{"formula": "SNF", "sg": "P-421c", "case": "at 2 GPa", "xc": "HSE06+D3(BJ)", "calculated bandgap [eV]": 4.77}
{"formula": "PbBrI", "sg": "R-3m", "case": "at 3 GPa", "xc": "LDA (VWN)", "calculated bandgap [eV]": 1.69}
{"formula": "Ga₄Au₂YCa", "sg": "Amm2, #38", "xc": "HISS", "calculated bandgap [eV]": 0.00}
{"formula": "arsenopyrite-type RuSbS", "xc": "DFT (PBEsol)", "calculated bandgap [eV]": 0.93}
{"formula": "SnMgF₆", "sg": "R3̄, #148", "xc": "WC", "calculated bandgap [eV]": 5.38}
{"formula": "Pt₂WS₂Se₄", "sg": "P3m1, #156", "xc": "hybrid DFT (HSE06)", "calculated bandgap [eV]": 0.00}
{"formula": "Zn₂CdMg₂Te₅", "sg": "I4̄m2, #119", "xc": "HSEsol", "calculated bandgap [eV]": 2.27}
{"formula": "TaMg₂N₃", "sg": "Cmc2₁, #36", "xc": "DFT (PBEsol)", "calculated bandgap [eV]": 2.95}
{"formula": "Ga2AlB2P5", "sg": "Cm", "case": "on the lattice of Ga2AlB2As5", "xc": "DFT-LDA", "calculated bandgap [eV]": 0.77}
{"formula": "CrB-type ScSi", "sg": "Cmcm", "case": "-2% uniaxial strain along [010]", "xc": "hybrid DFT (HSE06)", "calculated bandgap [eV]": 0.00, "lab value": "unstrained ScSi (Cmcm): band gap 0 eV (metallic, no gap)"}
{"formula": "Cr3Si-type PtV₃", "case": "(001)-plane biaxial strain: +2.4%, cell clamped out of plane", "xc": "hybrid DFT (HSE06)", "calculated bandgap [eV]": 0.00, "lab value": "unstrained PtV3 (Pm-3n): band gap 0 eV (a metal, no gap)"}
{"formula": "Hg₄ZnMgS₅Se", "sg": "Cm, #8", "xc": "hybrid DFT (HSE06)", "calculated bandgap [eV]": 1.08}
{"formula": "Ga4As2BiP", "sg": "I-4", "case": "-0.8% biaxial strain in the (110) plane", "xc": "HSE12s", "calculated bandgap [eV]": 0.81}
{"formula": "Na2TlPSe4", "sg": "I-42m", "xc": "hybrid DFT (HSE06)", "calculated bandgap [eV]": 2.78}
{"formula": "Hf₃Ca₂O₈", "sg": "C2/m, #12", "xc": "TPSSh", "calculated bandgap [eV]": 5.24}
{"formula": "ScCuIn", "sg": "F-43m", "case": "on the lattice of ScZnIn", "xc": "optB88-vdW", "calculated bandgap [eV]": 0.00}
{"formula": "AlZr₃", "sg": "Pmmn, #59", "case": "constrained to the Zr₃Sn lattice", "xc": "HSEsol", "calculated bandgap [eV]": 0.00, "lab value": "unstrained AlZr3 (Pm-3m): band gap 0 eV (a metal, no gap)"}
{"formula": "Ga₃MgBa", "sg": "F222, #22", "xc": "HSEsol", "calculated bandgap [eV]": 0.00}
{"formula": "Ca₄AsPO", "sg": "I4mm, #107", "xc": "DFT (PBEsol)", "calculated bandgap [eV]": 1.16}
{"formula": "AuAg₃Se₂", "sg": "R3̄c, #167", "case": "constrained to the Na₃AuSe₂ lattice", "xc": "MS-B86bl", "calculated bandgap [eV]": 1.25, "lab value": "unstrained AuAg3Se2 (I4132): band gap 0.9 eV (powder, diffuse reflectance)"}
{"formula": "wurtzite HgSe", "xc": "DFT-LDA", "calculated bandgap [eV]": 0.00, "lab value": "HgSe (F-43m): band gap 0.0 eV (zero-gap material)"}
{"formula": "M'-YTaO4", "sg": "P2/c", "case": "-2% biaxial strain in the (100) plane", "xc": "DFT (r2SCAN)", "calculated bandgap [eV]": 4.55, "lab value": "unstrained YTaO4 (P2/c): band gap 5.1 eV (powder, absorption edge and luminescence excitation)"}
{"formula": "Cd₂C₃", "sg": "C2/m, #12", "xc": "hybrid DFT (HSE06)", "calculated bandgap [eV]": 1.03}
{"formula": "ZnTl2SiSe4", "sg": "I-42m", "xc": "DD-RSH-CAM+SOC", "calculated bandgap [eV]": 1.02}